With Meep, on r²SCAN, we obtain for Fe3Se8 in R-3 a WGP ER (λ = 193 nm) of 28.8 dB and a transmittance of the wire-grid polariser at a wavelength of 193 nm of 28 %.
Calculations on SrAg₃O₄ in No. 223 with Meep, on r²SCAN yield a WGP ER (λ = 248 nm) of 19.5 dB and a transmittance of the wire-grid polariser at a wavelength of 248 nm of 49 %.
Calculations on ZrNbSb in No. 62 with r2SCAN yield a net spin moment of 0.00 μB/atom.
Calculations on Cu₂BeSiS₄ in No. 121 with HSE06 yield a minimum vertical separation between the two lowest conduction bands near the CBM (HSE06, up to 5 eV) of 0.05 eV.
With r²SCAN+rVV10, we obtain for beta-CdC₂O₄ a heat of formation of -1.31 eV/atom.
With r²SCANh, we obtain for Ba4Ti11O26 in P1 an ε_∞ of 4.61, a lowest optical phonon frequency at Γ of 61 cm^-1 and a highest Γ-point phonon frequency including LO–TO splitting of 942 cm^-1.
Calculations on ordered ZnGe₀.₅Si₀.₅As₂ in No. 82 with r2SCAN yield a bulk modulus B_0 of 73 GPa.
With r2SCAN, we obtain for the (11-3) surface of NiMnSc2O6 in P21/c a γ_surf of 1.54 J/m^2.
Calculations on BaGa₂I₆ in No. 146 with HSE06 yield a calculated direct gap E_g^dir of 3.55 eV.
With r2SCAN, we obtain for a (111)-oriented surface of half-Heusler NiZnSb (spin polarization neglected) a γ_surf of 0.97 J/m^2.
With r2SCAN, we obtain for Lu₂PtN₂ in No. 139 a shear modulus G of 105 GPa and an elastic modulus of 264 GPa.
Calculations on 2H-WTe₂ with r2SCAN yield a calculated Kane energy E_P of the lowest direct interband transition of 2.22 eV.
With HSE06, we obtain for xenotime-type LuAsO₄ a calculated energy band gap of 6.03 eV.
Calculations on a (101)-oriented surface of MnP-type ZrTe with r2SCAN yield a vacuum work function of 3.75 eV.
Calculations on the (100) surface of zinc-blende GeSi in F-43m with r2SCAN (remark: may be polar) yield a γ_surf of 1.33 J/m^2.
Calculations on Mo₃S₄ in No. 148 with r2SCAN yield a mass density of 5.11 g/cm3, a decomposition energy ΔE_d (compound minus competing phases) of 51 meV atom⁻¹, a cohesive energy of the solid of 4.89 eV/atom and a DOS at E_F of 0.58 per eV per atom. As measured, Mo3S4 (R-3) has a density of 5.2 g/cm³ (X-ray density from lattice parameters).
Calculations on ordered GaSb₀.₇₅As₀.₂₅ in No. 121 with r²SCAN+rVV10 yield a static dielectric constant κ of 15.9. Experiment gives GaSb0.75As0.25 (alloy) a static permittivity of 13.6 (film, 77 K, spectral thermal emittance).
With r2SCAN, we obtain for MnNi₅As in No. 123 a mass density of 8.35 g/cm3, a decomposition energy ΔE_d (compound minus competing phases) of 45 meV atom⁻¹, a cohesive energy of the solid of 4.37 eV/atom and a DOS at E_F of 0.67 per eV per atom.
Calculations on CaSb₂Te₄ in No. 166 with r²SCAN+rVV10 with the gap of HSE06, with independent particles yield a max. principal RI (λ = 1550 nm) of 4.60.
With r²SCAN+rVV10, we obtain for Ag₂SbSe₃ in No. 12 a mass density of 5.69 g/cm3, a decomposition energy ΔE_d (compound minus competing phases) of 151 meV atom⁻¹ and a cohesive energy of the solid of 2.91 eV/atom.
With r2SCAN, we obtain for Ni3Sn4 in C2/m an average volume per atom of 17.8 Å3/atom. In the lab, Ni3Sn4 (C2/m) shows a volume of 17.86 Å³/atom (diffraction).
With r2SCAN, we obtain for Zr5O2N5 in C2/m a shear modulus G of 128 GPa and an elastic modulus of 326 GPa.
With ensemble Monte Carlo (on r²SCAN's valleys corrected by HSE06), we obtain for ordered CuAlTe₀.₅S₁.₅ in No. 5 a percentage fall in electron velocity from its maximum on doubling the field of 16 %, a maximum of the electron velocity–field curve of 1.467 10⁷ cm/s, an E-field to attain 90% of max. electron velocity of 44 kV/cm, an electron drift mobility in the field direction from Monte Carlo simulation of 630 cm² V⁻¹ s⁻¹, an ensemble-averaged electron energy at a field strength of 100 kV/cm of 0.279 eV and an average electron velocity over the first 50 nm at 100 kV/cm of 1.78 10⁷ cm/s.
Calculations on Ca2LaGa4 in Immm with r2SCAN yield a mass density of 4.66 g/cm3, a decomposition energy ΔE_d (compound minus competing phases) of -1 meV atom⁻¹, a cohesive energy of the solid of 3.44 eV/atom and a DOS at E_F of 0.50 per eV per atom.
With the Boltzmann equation for a metal (on r²SCAN's electron-phonon coupling, with PBEsol's spin-orbit correction), we obtain for Hf₈N₅ in No. 115 an electron mean free path λ at 300 K (r2SCAN, with any SOC correction) of 3.6 nm, a r2SCAN electron-phonon resistivity at 300 K, SOC-corrected where applicable of 66.85 micro-ohm cm, an electrical resistivity of a square nanowire 8 nm wide at 300 K (r2SCAN, with any SOC correction) of 54.2 micro-ohm cm, an electron momentum relaxation time at 300 K (Drude model) of 6.86 fs, a ρ_max/ρ_min over directions (r2SCAN, SOC-corrected where applicable) of 2.00 and an electrical resistivity due to phonon scattering at 300 K in the direction of highest conductivity (r²SCAN plus any spin-orbit coupling correction) of 44.54 micro-ohm cm.
With PBEsol, we obtain for zinc-blende MnN a bulk modulus B_0 of 296 GPa. In the lab, MnN (I4/mmm) shows a bulk modulus of 173 GPa (powder, X-ray diffraction in a diamond anvil cell).
With r2SCAN, we obtain for Sr₃Pt₂Sn₂ in No. 57 an average volume per atom of 27.6 Å3/atom.
With optB86b-vdW, we obtain for La2N in R-3m (remark: the magnetic order is undecided) a net spin moment of 0.09 μB/atom.
Calculations on Au₂SiO₃ in No. 19 with G0W0 with spin-orbit coupling yield a calculated energy band gap of 3.08 eV.
With Boltzmann equation in PET-OMat, on a structure that the potential relaxed and DFT didn't, we obtain for MgAl₂O₄ in No. 227 (temperature: 300) a relative weight of the Wigner coherence term in κ_lat at 300 K (BTE with an ML interatomic potential) of 3.79 %, a fractional four-phonon scattering rate Γ_4/Γ_tot of heat-carrying phonons at 300 K from the Boltzmann transport equation (BTE) using an ML interatomic potential of 2.8 %, a phonon mean free path at 50% cumulative lattice thermal conductivity at 300 K (BTE, machine-learning potential) of 62.1 nm, a κ_ph(300 K) along a from Boltzmann transport with a machine-learned force field of 29.14 W/m·K, a b-axis lattice thermal conductivity at 300 K (machine-learned interatomic potential, phonon BTE) of 29.14 W/m·K and a c-axis κ_lat at 300 K from Boltzmann transport with a machine-learned force field of 29.14 W/m·K. Measurements on it find a thermal conductivity of 14.6 W/(m K) (spinel, 300 K) and a thermal conductivity of 0.15 W/(cm K) (spinel, single crystal, 298 K).
With Boltzmann equation in r²SCAN, we obtain for chalcopyrite CdSiAs₂ an anisotropy factor κ_lat(max)/κ_lat(min) at T = 300 K from the BTE with the r2SCAN meta-GGA of 1.11, a worst-direction phonon thermal conductivity k_ph at 300 K (Boltzmann transport, r2SCAN) of 7.14 W/m·K, a mean phonon Γ/ω (r2SCAN, 300 K) of 1.0 % and an average κ_L at 300 K (BTE, r2SCAN) of 7.66 W/m·K.
Calculations on NaBi2FeO6 in R3 with Boltzmann equation in the hybrid HSE06 yield an off-diagonal fraction κ_OD/κ_L at 300 K from phonon Boltzmann transport at the HSE06 level of 13.16 % and a mode-averaged phonon linewidth normalized by frequency at 300 K with the HSE06 hybrid functional of 3.6 %.